Calculated properties

According to HSE06, a (101) thin film of LaPd4In2 (about 9 Å thick (on the ordered crystal's own axes), with Cd for the outermost In) has a mean density of states in a window of roughly ±0.2 eV centred on E_F of 0.460 states/eV per atom.
At the HSE06 level, a neutral native Cd interstitial (Cd_i) in trigonal ordered CdSe0.75Te0.25 (P3m1) (48-atom cell) shows a calculated max. energy gap near E_F of 0.596 eV and a calculated occupied-unoccupied gap of 0.252 eV.
At the PBEsol level, Sr3HfNb2O9 (P4/mmm) shows a mean density of states in a window of roughly ±0.4 eV centred on E_F of 0.170 states/eV per atom.
According to PBEsol, CaPb2O5 (P-1) has a volumetric mass density of 7.560 g cm⁻³, a mean nearest-neighbour distance of 2.152 Å, an a-axis lattice constant of 5.693 Å, a b-axis length of 6.348 Å, a unit cell dimension c of 7.746 Å and a mean Pb–neighbor distance (4 nearest neighbors) of 2.150 Å.
At the HSE06 level, the (001) face of monoclinic SrCaAg (C2/m) (14.5 Å film) shows a work function Φ of 2.7 eV.
According to PBEsol, rhombohedral BaPt3 (R-3m) has a mean density of states in a window of roughly ±0.2 eV centred on E_F of 0.530 states/eV per atom, a G_H of 35.20 GPa, a polycrystalline Young's modulus (Hill) of 93.09 GPa, an elastic constant C11 of 279.1 GPa, an elastic constant C12 of 83.21 GPa and an elastic constant C13 of 4.21 GPa.
According to r2SCAN+SOC, a S-for-As substitution (S_As) in trigonal In3AlAsSb3 (P3m1) (1 in 4) has a substitutional energy of 0.1 eV.
At the PBEsol level, the (100) surface of InGaSSe (P2/m) (9.4 Å film) shows a work function Φ of 4.7 eV.
According to PET-MAD-S 1.6 (machine-learned potential), α-CTa2 has a cell volume per atom of 14 Å3/atom. In the lab, it shows a volume of 13.77 Å³/atom (293 K, diffraction).
At the HISS level, MnCo2Al (Fm-3m) shows a mean density of states in a window of roughly ±0.4 eV centred on E_F of 0.271 states/eV per atom, a spin polarization ratio near the Fermi energy of -13.46 % and a maximum spin magnetic moment on a single atom of 4.163 μ_B.
At the optPBE-vdW level, orthorhombic HfTa5Mn6 (Cmmm) shows a mean density of states in a window of roughly ±0.4 eV centred on E_F of 0.536 states/eV per atom.
At the HSE06 level, orthorhombic Au2SnBi (Pmmn) shows a mean density of states in a window of roughly ±0.2 eV centred on E_F of 0.360 states/eV per atom.
At the vdW-DF-cx level, the (311) face of L12 CrPt3 (5.8 Å film) shows a work function Φ of 5.0 eV.
According to r2SCAN, hexagonal BaAuSn (P-6m2) (remark: doubtful: it relaxed to a cell whose proportions differ from the given one's by over 8%) has a Debye temperature Θ_D from the average sound velocity of 141.3 K.
According to HISS, Pt4Pd3 (Immm) has a calculated VBM–CBM gap of 0.0 eV.
At the HSE06+D3(BJ) level, neutral interstitial F (F_i) in trigonal Sn2GeS2Se4 (P3m1) (36-atom cell, from the pure elements) (remark: doubtful: it includes the strain energy of another functional's geometry) shows a defect formation enthalpy ΔH_f of -2.6 eV.
According to r2SCAN, trigonal Ta3Mn7FeAl (P3m1) has a mean density of states in a window of roughly ±0.4 eV centred on E_F of 0.861 states/eV per atom, a spin polarization ratio near the Fermi energy of 28.20 % and a maximum spin magnetic moment on a single atom of 1.905 μ_B.
At the PBEsol level, the (001) face of orthorhombic ScPdP (Pnma) (7.4 Å film) shows a work function Φ of 3.3 eV.
At the r2SCAN level, a neutral W vacancy (V_W) (next to 8 Al and 4 Cu) in tetragonal W3MoCu2Al10 (P4/mmm) (32-atom cell) shows a mean density of states in a window of roughly ±0.4 eV centred on E_F of 0.207 states/eV per atom.
At the PBEsol level, the (0001) face of hexagonal Pd3Ag (P63/mmc) (6.9 Å film) shows a mean density of states in a window of roughly ±0.2 eV centred on E_F of 1.436 states/eV per atom.
At the HSE06 level, an Ir-for-Hg substitution (Ir_Hg) in hexagonal HgO (1 in 12) (remark: doubtful: it includes the strain energy of another functional's geometry) shows a substitutional energy of 2.0 eV.
At the PBEsol level, a neutral O interstitial in AgNiTe2 (R-3m) (28-atom cell, from the pure elements) (remark: doubtful: the cell isn't fully relaxed) shows a defect formation enthalpy ΔH_f of -0.7 eV.
According to HSE06, the (0001) face of hexagonal MgGa2 (P63/mmc) (3.4 Å film) has a work function Φ of 4.1 eV.
According to HSE06, a La-for-Y substitution (La_Y) (next to 6 S) in monoclinic Y6Se2S3 (C2/m) (1 in 18) has a mean density of states in a window of roughly ±0.4 eV centred on E_F of 0.489 states/eV per atom.